Calculations on CdSr₂AsSb [Cmc2₁] (+1.5% (010) biaxial strain, out-of-plane dimension fixed) with PET-OMat-S (machine-learned potential) yield a lowest zone-center optical phonon frequency (negative if imaginary) of 48.66 cm-1.

With PBEsol, we obtain for Al₂CaAs₂ [R-3m] a C44 of 37.65 GPa, a Voigt-Reuss-Hill Poisson ratio ν_VRH of 0.234, a polycrystalline longitudinal sound velocity of 5.701 km/s, a polycrystalline transverse sound velocity of 3.359 km/s and a θD from elastic constants of 390.2 K.

Calculations on Zn₂Hg₂BeS₅ [R3m] with r2SCAN yield a volume of 20.9 Å³/atom.

With rVV10, we obtain for Ge₂Bi₂Te₅ [R3m] (remark: without LO-TO splitting) a highest optical phonon frequency at Γ of 169 cm-1.

With HSEsol, we obtain for BiCoSe [Pmn2₁] a lowest zone-center optical phonon frequency (negative if imaginary) of 91.53 cm-1.

Calculations on SrPtGeSi2 [Fmm2] with HSE06 yield a calculated Eg of 0.00 eV.

As measured, CrSi2 (P6222) has a highest zone-centre phonon of 456 cm⁻¹ (the highest Raman-active mode, at 295 K, by Raman spectroscopy, on a single crystal). With PBEsol, we obtain for hexagonal CrSi₂ (uniaxially strained by +1.5% along [11-20]) (remark: without LO-TO splitting) a highest optical phonon frequency at Γ of 483 cm-1.

Calculations on K3GeSe3 [C2/m] with WC yield a heat of formation of -1.07 eV/atom.

With HSE06@PBE, we obtain for NaNCO [R3m] (at a pressure of 10 GPa) a calculated Eg of 6.19 eV.

With PBEsol+D3(BJ), we obtain for BaSeI [Immm] a calculated direct band gap of 2.110 eV.

With r2SCAN, we obtain for BiAg₂NaBr₄Cl₂ [P1] a max. Γ phonon freq. (computed cell) of 211.6 cm-1 and a NaAg₂BiBr₆–NaAg₂BiCl₆ mixing energy (R3 endmembers as reference) of 1.288 meV atom⁻¹.

With SCAN+rVV10, we obtain for SO2 [Aea2] a heat of formation of -1.19 eV/atom.

With PET-OMat-S (machine-learned potential), we obtain for Ga₂InP₃ [I-4m2] (+2.4% (001) biaxial strain, out-of-plane dimension fixed) (remark: without LO-TO splitting) a highest optical phonon frequency at Γ of 327 cm-1.

With MACE-MPA-0 (machine-learned potential), we obtain for CoMg₂Sr₃O₆ [C2] a G_VRH of 32.04 GPa, a Hill-averaged Young's modulus of 85.01 GPa, a max. Γ phonon freq. (computed cell) of 587.8 cm-1, a SrMgO₂–SrCoO₂ mixing energy (P3121 endmembers as reference) of 12.63 meV atom⁻¹, a Voigt-Reuss-Hill Poisson ratio ν_VRH of 0.327 and a polycrystalline longitudinal sound velocity of 5.513 km/s.

Calculations on CoCs₂S₂F [P-3m1] (+2.25% [0001] uniaxial strain, lateral dimensions fixed) with PBEsol (remark: doubtful) yield an ε(0) of 14.3.

With PET-MAD-S 1.6 (machine-learned potential), we obtain for SnPbSeTe [P2₁/m] a heat of formation of -0.47 eV/atom.

With MACE-MPA-0 (machine-learned potential), we obtain for Ru₂ZnMo₃V₆ [Immm] (remark: without LO-TO splitting) a highest optical phonon frequency at Γ of 270 cm-1.

With CHGNet 0.3.0 (machine-learned potential), we obtain for CoK₂F₂Br₂ [C2/m] (+2% biaxial strain parallel to (001)) a lowest zone-center optical phonon frequency (negative if imaginary) of 45.57 cm-1.

Calculations on Rh₂Ti [P6₃/mmc] with LDA yield a heat of formation of -0.70 eV/atom.

Calculations on stannite-type SnHgCu₂Se₄ with r2SCAN+SOC yield a heat of formation of -0.34 eV/atom.

Calculations on In₅P₄Sb [I-4m2] (-3% (001) biaxial strain, out-of-plane dimension fixed) with PET-OMAD-S (machine-learned potential) (remark: without LO-TO splitting) yield a highest optical phonon frequency at Γ of 340 cm-1.

With PBEsol, we obtain for Cd₂PbSeTe₂ [Cm] an effective mass of electrons of 0.32 m0.

Calculations on ZnAuPdLa [R3m] with PBEsol yield a heat of formation of -0.67 eV/atom.

With r2SCAN, we obtain for TlYSSe [P-6m2] (uniaxially strained by -3.6% along [0001]) an a of 4.125 Å, a c of 14.76 Å, a theoretical density of 6.176 g/cm3, a mean NN distance of 2.908 Å, a shortest Tl–X distance (X in the first shell) of 3.215 Å and a longest Tl bond length in the first coordination shell of 3.258 Å.

With r2SCAN, we obtain for Y₂SSe₂ [Immm] (+3% biaxial strain parallel to (100)) an a of 3.950 Å, a cell length b of 5.841 Å, a c of 12.71 Å, a theoretical density of 4.165 g/cm3, a mean NN distance of 2.809 Å and a shortest Y–X distance (X in the first shell) of 2.793 Å.

With sX-LDA, we obtain for cubic FeBaO₃ [Pm-3m] a maximum site-projected spin moment of 4.443 μB.

With HSE06, we obtain for AlIn₂P₂As [Cm] (at a pressure of 0.5 GPa) a lowest zone-center optical phonon frequency (negative if imaginary) of 48.24 cm-1.

With rVV10, we obtain for SnHf₂S₂Se₄ [P3m1] (-1.5% biaxial strain parallel to (0001)) a lowest zone-center optical phonon frequency (negative if imaginary) of 17.65 cm-1.

Calculations on AlCu₂Ta [P4/mmm] with HSE06 yield a C44 of 122.2 GPa, a Voigt-Reuss-Hill Poisson ratio ν_VRH of 0.288, a polycrystalline longitudinal sound velocity of 5.071 km/s, a polycrystalline transverse sound velocity of 2.767 km/s and a θD from elastic constants of 381.4 K.

Calculations on AgIr₂Y₂ [Immm] with PBEsol yield a volume of 20.2 Å³/atom.

With r2SCAN+SOC, we obtain for Au₂MoTa [Cmmm] a calculated Eg of 0.00 eV.

Calculations on SrSn2 [I41/amd] with PBEsol yield a volume of 32.1 Å³/atom.